According to HSE06 hybrid DFT, GaInSSe₂ [Cc] has a calculated band gap of 2.08 eV.

At the HSE06 hybrid DFT level, Cu₂SiS₃ [Imm2] shows a calculated band gap of 1.22 eV. Experimentally, Cu2SiS3 (phase not stated) has a band gap of 2.56 eV.

At the DFT (PBEsol) level, intermetallic Ti₃Ag [Pm-3n] shows a volume of 16.3 Å³ per atom. Measurements on Ti3Ag (P4/mmm) find a volume of 17.31 Å³/atom (diffraction).

According to AM05, intermetallic Ag₉Li [P4/mmm] (remark: doubtful) has a density of states within about 0.2 eV of the Fermi level of 0.258 states/eV per atom.

According to MACE-MPA-0 (machine-learned potential), intermetallic ZrWV₄ [F-43m] has a lowest optical phonon at the zone centre (negative if imaginary) of 113.8 cm⁻¹.

At the r2SCAN meta-GGA level, RbNaTeCl6 [P312] shows a volume of 33.5 Å³ per atom.

At the r2SCAN meta-GGA level, intermetallic LiNbRhIn [F-43m] shows a volume of 15.7 Å³ per atom.

At the SevenNet-0 (machine-learned potential) level, ZnGa₂GeO₆ [R3] shows a lowest optical phonon at the zone centre (negative if imaginary) of 101.4 cm⁻¹.